Simulation summary

As measured, PdGa (P213) has a volume of 14.68 Å³/atom (295 K, diffraction).
Q: What does optB86b-vdW give for FeSi-type PdGa?
A: The volume is 14.9 Å³ per atom.